Calculations on tetragonal silver orthovanadate (Ag3VO4) (space group I-42m) with DD-r2SCANH with spin-orbit coupling yield an excess of the least direct gap over the band gap by DD-r2SCANH of 0.33 eV.

Calculations on cubic Cr3AlC (space group Pm-3m) with DFT-r2SCAN yield a bulk modulus of 160 GPa.

Calculations on tetragonal AgGaI4 (space group I-4) with DFT-r2SCAN yield a volume of 41 Å³/atom.

With r2SCAN+rVV10, we obtain for tetragonal Pt4CuSb3 (space group P4/mmm) a calculated band gap of 0.0 eV.

Calculations on the (111) facet of orthorhombic LaTh2Mn3C6 (space group Amm2) with DFT-r2SCAN yield a surface energy of 1.7 J/m2.

With DFT-r2SCAN, we obtain for trigonal FePdGa3 (space group P3m1) a bulk modulus of 115 GPa.

With DFT-r2SCAN, we obtain for hexagonal YPtAl (space group P-6m2) a shear modulus of 31 GPa and a Young's modulus of 86 GPa.

With DFT-r2SCAN, we obtain for rhombohedral MgInN (space group R-3m) a density of 4.70 g/cm³, an energy above competing phases of 293 meV/atom and a cohesive energy of 3.21 eV/atom.

With DFT-r2SCAN, we obtain for Ba3HfSe5 (space group Pnma) a density of 5.33 g/cm³, an energy above competing phases of 78 meV/atom and a cohesive energy of 4.86 eV/atom.

Calculations on the (101) facet of tetragonal CrRhPt2 (space group P4/mmm) with DFT-r2SCAN yield a work function of 4.6 eV.

With DFT-r2SCAN, we obtain for orthorhombic Ca3CuNi2N3 (space group Cccm) a largest atomic moment of 0.65 μB, a magnetisation of 0.00 T and a lead of parallel spins over the best other order of -6.7 meV per magnetic atom.

Calculations on rhombohedral In3AsS6 (space group R-3) with r2SCAN+rVV10 yield a formation energy of -0.6 eV/atom.

With r2SCAN+DMFT at 600 K with a fixed double counting, paramagnetic, we obtain for La3MnBi5 (space group P63/mcm) a paramagnet's gap by DMFT of 0.0 eV, a largest instantaneous local moment along one axis by DMFT of 3.84 μB and a paramagnet's largest lasting local moment along one axis by DMFT of 3.72 μB.

Calculations on hexagonal FeGa3O6 (space group P-6m2) with PBE0 yield a calculated band gap of 3.9 eV. When Ga1.5Fe0.5O3 (alloy, C2/m) is measured, the band gap is 2.78 eV (film, doped, optical transmission).

Calculations on tetragonal InGaGe2Te (space group I-4m2) with r2SCAN+rVV10 yield a bulk modulus of 53 GPa.

With PET-MAD, harmonic, on a structure that the potential relaxed and DFT didn't, we obtain for trigonal MgAlSb (space group P3m1) a lowest optical phonon at Γ (negative if imaginary) by a learned potential of -10 cm⁻¹, a highest phonon at Γ without the LO shift by a learned potential of 377 cm⁻¹, a lowest phonon among the waves that double the cell (negative if imaginary) by a learned potential of -95 cm⁻¹, a most imaginary phonon (negative, or 0 if there is none) by a learned potential of -95 cm⁻¹ and a top of the phonon spectrum by a learned potential of 389 cm⁻¹.

With r2SCAN+rVV10, we obtain for AgSbTe (space group P2/c) a volume of 31 Å³/atom.

Calculations on hexagonal Ni6AlSi (space group P-6m2) with the RPA on formation and cohesion (on r2SCAN's orbitals) yield a formation energy by the RPA of -0.35 eV per atom and a cohesive energy by the RPA of 4.50 eV per atom.

With r2SCANh, we obtain for tetragonal SrAg2O2 (space group I4_1/amd) a volume of 17 Å³/atom.

With DFT-r2SCAN, we obtain for Tc5RuSb (space group P-1) a formation energy of 0.0 eV/atom.

Calculations on orthorhombic YFe2CAs (space group Cmcm) (double counting: fixed, bands: pbesol, kelvin: 600) with PBEsol+DMFT at 600 K with a fixed double counting, paramagnetic yield a paramagnet's gap by DMFT of 0.0 eV, a mass enhancement by DMFT of 1.70, an electronic heat capacity coefficient γ by DMFT, per formula unit of 14.0 mJ/(mol K²), a paramagnet's largest lasting local moment along one axis by DMFT of 0.54 μB and a largest instantaneous local moment along one axis by DMFT of 1.86 μB.

With r2SCAN+DMFT at 600 K with a fixed double counting, paramagnetic, we obtain for Co3Si5 (space group P-4n2) a paramagnet's gap by DMFT of 0.0 eV, a mass enhancement by DMFT of 1.20, an electronic heat capacity coefficient γ by DMFT, per formula unit of 12.8 mJ/(mol K²), a largest instantaneous local moment along one axis by DMFT of 1.30 μB and a paramagnet's largest lasting local moment along one axis by DMFT of 0.11 μB.

With DFT-r2SCAN, we obtain for cubic diiridium phosphide (Ir2P) (space group Fm-3m) a resistivity at 300 K of 4 μΩ cm.

Calculations on cubic V6BiP (space group F4_132) with DFT-r2SCAN yield a volume of 14 Å³/atom.